Computed values

Formula	Space group	Case	Theory	Remark	Result	measured
Fe2Co3Ge	P-3m1, #164	-1% uniaxial strain along [0001]	MACE-MPA-0 (machine-learned potential)	-	volume 11.7 Å³/atom	-
MgAg6Al	P4/mmm, #123	-	rMS-RPBEl	-	formation energy -0.15 eV/atom	-
CuC2NH2Br	P-1	-	DSH+SOC	-	computed smallest direct gap 3.874 eV	-
K2CaI4	C2/m, #12	-	SevenNet-l3i5+D3(BJ) (machine-learned potential)	doubtful: it relaxed to a cell whose proportions differ from the given one's by over 8%	volume 40.1 Å³/atom	-
CdHg3Se3Te	R3m	-	PET-MAD-S 1.6 (machine-learned potential)	-	volume 31.0 Å³/atom	-
low-cristobalite AlPO4	C2221	-	PET-OMAD-S (machine-learned potential)	-	volume 15.4 Å³/atom	AlPO4 (P3121): volume 12.89 Å³/atom (diffraction)
ZnGa2SnN4	I-42m, #121	-	TASK	-	hole mass (harmonic mean over directions) 0.346 m_e	-
ZrTi2O	Cmmm, #65	-	LAK	-	computed band gap 0.00 eV	-
KCa2InI6	R3	-	r2SCAN	-	lowest optical phonon at the zone centre (negative if imaginary) 30.96 cm⁻¹; mean electronic relative permittivity 3.625; long-wavelength refractive index (mean over directions) 1.904; birefringence (extraordinary less ordinary index) -0.033	-
Ga8NP7	P-4m2, #115	on the lattice of Al8NP7	PBEsol	-	computed smallest direct gap 0.573 eV	-
CdZn3S3Te	P3m1	at 1 GPa	HSE06	-	computed band gap 1.15 eV	-
TaNi2	P6/mmm, #191	on the lattice of MoNi2	r2SCAN	-	mean distance to the nearest neighbour 2.402 Å; mean distance from the Ta site to its 14 nearest neighbours 2.641 Å	-
Sc3C	P63/mcm, #193	-	SevenNet-0 (machine-learned potential)	-	lowest optical phonon at the zone centre (negative if imaginary) -600.6 cm⁻¹	-
Pt4S3Se5	P3m1, #156	+3% biaxial strain in the (0001) plane, other dimensions held	r2SCAN+D3(BJ)	-	energy relative to the unstrained cell 26.48 meV/atom; mean in-plane stress, positive in tension 6.638 GPa	-
Pb4SnS3Se2	Imm2, #44	-	r2SCAN	-	computed band gap 0.38 eV	-
PdCo2InSb	P3m1, #156	-	MS-PBEl	-	volume 16.1 Å³/atom	-
Ca4Bi2O	I4/mmm	+3% shear strain between [100] and [001]	r2SCAN+D3(BJ)-ATM	-	lowest optical phonon at the zone centre (negative if imaginary) 62.74 cm⁻¹; mean electronic relative permittivity 8.717; long-wavelength refractive index (mean over directions) 2.952	-
Cs3Na3H4F2	Amm2, #38	-	PBEsol	doubtful: the cell and its end members may not have kept one structure	energy of mixing from Cs3H2F and Na3H2F in the I4/mmm structure 119.0 meV/atom	-
ZrSeS4	P2/m, #10	-	r2SCAN	-	computed band gap 1.05 eV	-
cubic magnesium dioxide	-	+3% uniaxial strain along [001]	AM05	-	lowest optical phonon at the zone centre (negative if imaginary) 212.5 cm⁻¹	-
Au2AgBi3In2	C222, #21	-	HSE06	-	formation energy 0.07 eV/atom	-
Cu3Ag	P-6m2	-	HSE06	-	volume 13.7 Å³/atom	-
BaSe2S	Cc, #9	-	r2SCAN	doubtful: it relaxed to a cell whose proportions differ from the given one's by over 8%	transverse speed of sound in a polycrystal 1.521 km/s; elastic Debye temperature 156.5 K	-
Zn3Se2Te	Imm2, #44	-	MN15-L	-	electron effective mass 0.13 m_e	-